First-principles data

r2SCAN meta-GGA gives Ba3Mn4Cd2As4 [I4/mmm] a bulk modulus B of 42 GPa.

r2SCAN meta-GGA predicts that CaMn3O4 (calcium manganese oxide) [P21212] has a cell volume per atom of 11.8 Å³ per atom.

r2SCAN meta-GGA predicts that Hf3Ta2Al2Si [Cmcm] has a rigidity modulus of 97 GPa and a Young's modulus of 239 GPa.

r2SCAN meta-GGA gives Sc2TiN3 [I4/mmm] a cell volume per atom of 10.7 Å³ per atom.

r2SCAN meta-GGA predicts that the Co-Pd-In compound CoPd5In9 [P31m] has a cell volume per atom of 19.6 Å³ per atom.

r2SCAN with spin-orbit coupling predicts that the Ca-Mg-Pb compound CaMgPb [Pnma] has an E_inv (r2SCAN, negative for inverted bands) of 0.63 eV.

r2SCAN+rVV10 gives ordered GeTe0.5Se0.5 [R-3m] a bulk modulus B of 59 GPa. Experiment gives GeTe0.5Se0.5 (alloy, R3m) a bulk modulus of 43 GPa (synchrotron powder XRD in a diamond anvil cell).

r2SCAN meta-GGA gives NbCrAs2 (niobium chromium arsenide) [P-3m1] a ρ_calc of 7.01 g/cm³, an energy relative to competing phases of 47 meV/atom, an E_coh of 4.47 eV/atom and an electronic DOS g(E_F) of 0.44 per eV per atom.

HSE06 hybrid DFT gives BeB2 (beryllium boride) [F-43m] a calculated lowest direct bandgap of 1.74 eV.

r2SCAN meta-GGA predicts that TiGe2N4 [P-3m1] (no spin) has a cell volume per atom of 11.5 Å³ per atom.

r2SCAN meta-GGA gives Ga5Ge3 (gallium germanide) [Pm] an E_form of 0.04 eV/atom.

r2SCAN meta-GGA predicts that a tetragonal NiMo2B2(111) slab (no spin) has an E_surf of 3.35 J/m2.

r2SCAN+rVV10 predicts that LaSc2NbS6 (lanthanum scandium niobium sulfide) [Cmcm] (no spin) has a cell volume per atom of 22.9 Å³ per atom.

r2SCAN meta-GGA predicts that the Ta-W compound TaW2 [Fd-3m] has a total magnetic moment per atom of 0.00 Bohr magnetons per atom.

r2SCAN meta-GGA gives Sc3Sn [P63/mmc] a cell volume per atom of 22.8 Å³ per atom.

r2SCAN meta-GGA predicts that BiCu3Fe4O12 [R-3] has a total magnetic moment per atom of 0.70 Bohr magnetons per atom.